Computed values

trigonal Ti2W in P-3m1 was studied in r2SCAN, where its basal-plane ρλ equals 9.488 10⁻¹⁶ Ω m² and its out-of-plane (c-axis) ρλ product equals 4.709 10⁻¹⁶ Ω m².
Within r2SCAN, InP (+1.2% [110]/[001] shear strain) (remark: without LO-TO splitting) is found to have a top zone-centre optical mode of 297 1/cm. In experiments on unstrained InP (zincblende, F-43m), the highest zone-centre phonon is 308.2 cm⁻¹ (4.2 K, quoted from earlier work).
hexagonal Ti5MoN6 in P-62m (same cell size and shape as W5MoN6) was studied in PBEsol, where its magnetic moment equals 0.23 μ_B/atom.
Within r²SCAN+SOC, tetragonal Mn3Ge in I4/mmm (remark: not the ground state; doubtful) is found to have a computed energy gap of 0.00 eV. In the lab, Mn3Ge (phase not stated) shows a band gap of 0 eV (a metal, no gap).
cubic KRb2P in Fm-3m was studied in PBEsol, where its stiffness matrix element C44 equals 14.02 GPa and its Hill-averaged Poisson ratio equals 0.337.
Within BEEF-vdW, tetragonal Y2ZrP3 in I4/mmm is found to have an electronic density of states near the Fermi level (within about 0.2 eV) of 0.271 states/eV per atom.
tetragonal AlBN2 in P-4m2 (under an applied pressure of 7.5 GPa) was studied in HSE06, where its computed minimum direct band gap equals 4.429 eV.
MoN2 in P-6m2 (at 2.5 GPa) was studied in r2SCAN (remark: without LO-TO splitting), where its top zone-centre optical mode equals 1100 1/cm.
orthorhombic Ge2Si in Imm2 (-3% [001] uniaxial strain) was studied in optB88-vdW, where its computed minimum direct band gap equals 0.448 eV.
Within r2SCAN, Ba2Ca2Sb2O in I4/mmm (remark: doubtful) is found to have a κ_L,c(300 K) of 1.453 W m⁻¹ K⁻¹.
Within PET-OMat-S (machine-learned potential), tetragonal La3Zn2Ga in P4/mmm is found to have a lowest Γ-point phonon frequency excluding acoustic modes (imaginary reported as negative) of 59.12 1/cm.
Within PBEsol, monoclinic Pb2Si3Ge3 in Cm is found to have an average volume per atom of 25.5 Å³ per atom.
GaBr2I in P63/mmc (-0.5% biaxial strain in the (11-20) plane) was studied in PET-OMat-S (machine-learned potential), where its strain energy per atom equals 0.180 meV atom⁻¹ and its average of the two in-plane principal stresses (tension taken as positive) equals -0.112 GPa.
Within PET-OMat-S+D3(BJ) (machine-learned potential), rhombohedral ZrSHCl in R3m (+2.4% [1-100] uniaxial strain) is found to have a lowest Γ-point phonon frequency excluding acoustic modes (imaginary reported as negative) of 178.5 1/cm.
Al5As2Sb3 in R3m was studied in WC, where its effective mass of electrons equals 0.10 m0.
Within r2SCAN, orthorhombic Pb3Ge5 in Amm2 (+0.75% isotropic strain within the (010) plane) is found to have a maximum distance from Pb to its first-shell neighbors of 2.902 Å and a strain perpendicular to the (010) plane of -0.586 %.
LiTlS in P3m1 was studied in PBEsol, where its total (electronic + ionic) dielectric constant equals 15.4.
Within HSE06, orthorhombic Sr2SnS3Se in Ama2 is found to have an average volume per atom of 28.5 Å³ per atom.
Within PBEsol, orthorhombic Ag2CuSnS4 in Fmm2 is found to have an electronic density of states near the Fermi level (within about 0.4 eV) of 0.484 states/eV per atom, a G_VRH of 17.63 GPa, a Young's modulus (Voigt–Reuss–Hill average) of 48.87 GPa, a maximum phonon frequency at Γ (simulation cell) of 318.2 1/cm, a Hill-averaged Poisson ratio of 0.386 and a longitudinal sound velocity v_l (polycrystalline) of 4.314 km s⁻¹.
trigonal SrBeAsH in P3m1 was studied in MACE-MPA-0 (machine-learned potential), where its average volume per atom equals 16.4 Å³ per atom.
Na4InI5 in Immm (on the lattice of Na4AgI5) was studied in B3PW91, where its computed minimum direct band gap equals 3.195 eV.
Within optB86b-vdW, orthorhombic Zr4RhCu in Cmmm (remark: doubtful: it includes the strain energy of another functional's geometry) is found to have a formation energy of -0.36 eV per atom.
AuSbO4 in C2/c was studied in PBEsol, where its G_VRH equals 22.83 GPa, its Young's modulus (Voigt–Reuss–Hill average) equals 57.01 GPa, its Hill-averaged Poisson ratio equals 0.249, its longitudinal sound velocity v_l (polycrystalline) equals 3.259 km s⁻¹ and its polycrystalline shear wave velocity equals 1.885 km s⁻¹.
Within PET-OMat-S (machine-learned potential), ferroelectric LiTaO3 in R3c (at 10 GPa) is found to have a lattice thermal conductivity at 300 K, averaged over x, y and z of 10.34 W m⁻¹ K⁻¹, a κ_L perpendicular to c at 300 K of 9.032 W m⁻¹ K⁻¹, a κ_L,c(300 K) of 12.94 W m⁻¹ K⁻¹ and a κ_l,avg (300 K, no isotope scattering) of 10.36 W m⁻¹ K⁻¹. Experiment gives LiTaO3 (R3c) at ambient pressure a thermal conductivity of 4.2 W/(m K) (single crystal) and a thermal conductivity of 4.4 W/(m K) (298 K). Experiment gives LiTaO3 (trigonal, R3c) at ambient pressure a thermal conductivity of 4.4 W/(m K).